r²SCAN predicts that BaO<sub>12</sub>P<sub>2</sub>W<sub>2</sub> (space group P2<sub>1</sub>/c, no. 14) has a calculated smallest direct gap including spin–orbit coupling (SOC) of 4.15 eV.

r2SCAN+rVV10 predicts that LiO<sub>2</sub>Rb<sub>5</sub>Te (space group P4/mmm, no. 123) has a calculated smallest direct gap including spin–orbit coupling (SOC) of 1.02 eV.

r2SCAN+rVV10 gives AuBr<sub>5</sub>Rb<sub>6</sub> (space group C2/m, no. 12) a calculated smallest direct gap including spin–orbit coupling (SOC) of 4.10 eV.

r²SCAN predicts that Sn2O(PO4)2 (space group Pnma) has a calculated smallest direct gap including spin–orbit coupling (SOC) of 3.30 eV.

r2SCAN+rVV10 predicts that Bi<sub>6</sub>PbS<sub>10</sub> (space group R-3m, no. 166) has a calculated smallest direct gap including spin–orbit coupling (SOC) of 0.36 eV.

r²SCAN gives O<sub>4</sub>SbTa (space group Pc, no. 7) a calculated smallest direct gap including spin–orbit coupling (SOC) of 2.87 eV. When O4SbTa (Pna21) is measured, the band gap is 3.7 eV (powder, diffuse reflectance).

r2SCAN+rVV10 predicts that CaGeTe<sub>2</sub> (space group P4/mmm, no. 123) has a calculated smallest direct gap including spin–orbit coupling (SOC) of 0.64 eV.

r2SCAN+rVV10 gives Cl<sub>4</sub>MgRbTl (space group P2<sub>1</sub>/m, no. 11) a calculated smallest direct gap including spin–orbit coupling (SOC) of 3.95 eV.

r2SCAN+rVV10 predicts that Ta3I7 (space group Cmce) has a calculated smallest direct gap including spin–orbit coupling (SOC) of 0.94 eV.

r2SCAN+rVV10 predicts that H<sub>2</sub>PoRa<sub>2</sub> (space group I4/mmm, no. 139) has a calculated smallest direct gap including spin–orbit coupling (SOC) of 1.24 eV.

r²SCAN predicts that H<sub>2</sub>HfO<sub>4</sub>Rb<sub>2</sub> (space group C2/m, no. 12) has a calculated smallest direct gap including spin–orbit coupling (SOC) of 4.59 eV.

r2SCAN+rVV10 gives AcS<sub>4</sub>TiTl (space group P2<sub>1</sub>/m, no. 11) a calculated smallest direct gap including spin–orbit coupling (SOC) of 2.51 eV.

r2SCAN+rVV10 gives KHg2ScCl8 (space group P-1) a calculated smallest direct gap including spin–orbit coupling (SOC) of 3.19 eV.

r2SCAN+rVV10 gives GeRb<sub>2</sub>SeTe<sub>2</sub> (space group C2/m, no. 12) a calculated smallest direct gap including spin–orbit coupling (SOC) of 1.17 eV.

r²SCAN predicts that As<sub>3</sub>O<sub>12</sub>RbSn<sub>2</sub> (space group R-3c, no. 167) has a calculated smallest direct gap including spin–orbit coupling (SOC) of 3.05 eV.

r²SCAN gives BaGaO<sub>5</sub>Sb (space group C2/c, no. 15) a calculated smallest direct gap including spin–orbit coupling (SOC) of 2.71 eV.

r²SCAN gives LiO<sub>4</sub>PtRh (space group Imma, no. 74) a calculated smallest direct gap including spin–orbit coupling (SOC) of 1.50 eV.

r²SCAN gives Cl<sub>2</sub>F<sub>4</sub>NaSb (space group P4<sub>2</sub>/m, no. 84) a calculated smallest direct gap including spin–orbit coupling (SOC) of 4.31 eV.

r2SCAN+rVV10 gives AgCl<sub>4</sub>IRb<sub>2</sub> (space group C2/c, no. 15) a calculated smallest direct gap including spin–orbit coupling (SOC) of 2.43 eV.

r²SCAN predicts that Na<sub>7</sub>O<sub>24</sub>S<sub>6</sub>Ta (space group R-3, no. 148) has a calculated smallest direct gap including spin–orbit coupling (SOC) of 4.12 eV.

r2SCAN+rVV10 predicts that AgBr<sub>6</sub>NaSn (space group P312, no. 149) has a calculated smallest direct gap including spin–orbit coupling (SOC) of 1.18 eV.

r²SCAN predicts that B<sub>2</sub>O<sub>6</sub>TlY (space group R-3, no. 148) has a calculated smallest direct gap including spin–orbit coupling (SOC) of 3.49 eV.

r2SCAN+rVV10 gives Bi<sub>2</sub>Ra<sub>2</sub>Sr (space group Cmc2<sub>1</sub>, no. 36) a calculated smallest direct gap including spin–orbit coupling (SOC) of 0.56 eV.

r2SCAN+rVV10 predicts that niobium tetraiodide (NbI<sub>4</sub>) (space group Cmc2<sub>1</sub>, no. 36) has a calculated smallest direct gap including spin–orbit coupling (SOC) of 0.38 eV.

r²SCAN gives AcNaP<sub>2</sub>S<sub>6</sub> (space group P-1, no. 2) a calculated smallest direct gap including spin–orbit coupling (SOC) of 3.26 eV.

r2SCAN+rVV10 predicts that AlBr<sub>4</sub>Tl (space group P2/c, no. 13) has a calculated smallest direct gap including spin–orbit coupling (SOC) of 4.05 eV.

r2SCAN+rVV10 gives Al<sub>2</sub>Ca<sub>3</sub>Sb<sub>4</sub> (space group C2/c, no. 15) a calculated smallest direct gap including spin–orbit coupling (SOC) of 0.75 eV.

r2SCAN+rVV10 predicts that In2GeIBrCl2 (space group I4mm) has a calculated smallest direct gap including spin–orbit coupling (SOC) of 1.42 eV.